Simulation summary

(11-20) rhombohedral WB2 surface [No. 166], d_slab = 6.0 Å / HSE06 / computed band gap 0.00 eV; vs experiment: bulk WB2 (P63/mmc): band gap = 0 eV (metallic, no gap)
(110) tetragonal Ti5In4Ga surface [No. 123], d_slab = 6.2 Å / HSE06 / computed band gap 0.00 eV
CaMgCu [P21/c] / PBEsol / computed band gap 0.00 eV
(111) cubic MnIr3 surface [No. 221], d_slab = 4.4 Å / HSE06 / computed band gap 0.00 eV
orthorhombic Sc2O2ClBr [No. 25], sheet, N = 2 layers / HSE06+D3 / computed band gap 4.80 eV
(101) tetragonal Mg3Au2Zn surface [No. 123], d_slab = 9.4 Å / PBEsol / computed band gap 0.00 eV
tetragonal HfTiAg2 [No. 99] / HSE06 / computed band gap 0.00 eV
ZnTa2O6 [P42/mnm], (100) surface, 4.7 Å film / GW (G₀W₀@r2SCAN) / computed band gap 6.57 eV; vs experiment: bulk ZnTa2O6 (Pbcn): band gap = 4.36 eV
CdInPSe [R3m] / M06-HF / computed band gap 5.97 eV
LaY2Sc2 [P4/mbm] / r²SCAN / computed band gap 0.00 eV
(010) orthorhombic NbMo4 surface [No. 69], d_slab = 4.5 Å / HSE06 / computed band gap 0.00 eV
MgCd3Zn2Te6 [Cm] / mBJ / computed band gap 2.03 eV
(0001) rhombohedral Ta2Mo3 surface [No. 166], d_slab = 9.3 Å / HSE12s / computed band gap 0.00 eV
(110) tetragonal Zr5RuCo4 surface [No. 123], d_slab = 6.7 Å / r²SCAN / computed band gap 0.00 eV
Pt4AlGa [Pmc21] / HSE06 / computed band gap 0.00 eV
(100) orthorhombic Sc5BiSe4 surface [No. 71], d_slab = 7.8 Å / r2SCAN+SOC / computed band gap 0.00 eV
(11-20) rhombohedral Ca4PdAu2Ag surface [No. 166], d_slab = 12.6 Å / PBEsol / computed band gap 0.00 eV
(100) tetragonal BaMgAu surface [No. 129], d_slab = 13.4 Å / HSEsol / computed band gap 0.00 eV
orthorhombic Ta2VMn2Co [No. 63] / PBEsol / computed band gap 0.00 eV
monoclinic ThSe2Cl2 [No. 12], sheet, N = 2 layers / HSE12 / computed band gap 2.71 eV
(110) tetragonal V3Cr surface [No. 123], d_slab = 4.1 Å / HSE06 / computed band gap 0.00 eV
(100) tetragonal BaCrS2 surface [No. 129], d_slab = 9.1 Å / HSE06 (remark: doubtful) / computed band gap 0.71 eV
monoclinic Na3LaAs2 [No. 12] / HSE06 / computed band gap 1.52 eV
(11-20) rhombohedral Ti2Ru3Sb2 surface [No. 160], d_slab = 10.9 Å / HSEsol / computed band gap 0.28 eV
(010) orthorhombic NiYb surface [No. 62], d_slab = 11.7 Å / HSE06 (remark: 4f levels left out) / computed band gap 0.00 eV
Mg4ZnGa [P4/mmm] / vdW-DF-C09 / computed band gap 0.00 eV
(101) tetragonal RbCaCl3 surface [No. 127], d_slab = 6.5 Å / PBEsol / computed band gap 4.50 eV
(100) orthorhombic Sr3AsSb surface [No. 59], d_slab = 7.1 Å / HSEsol / computed band gap 0.55 eV
Au2SnSb [R3m] / HSE06 / computed band gap 0.00 eV
Mn2B [Fddd], (010) surface, 3.5 Å film / LDA / computed band gap 0.00 eV; vs experiment: bulk Mn2B (phase not stated): band gap = 0 eV (a metal, no gap)
AuZn2Ga, (110) film, about 7 Å thick, with silver in place of the outermost gold / HSE06 / computed band gap 0.00 eV
(110) tetragonal Zr3Ti2Ag surface [No. 123], d_slab = 10.8 Å / HSE12 / computed band gap 0.00 eV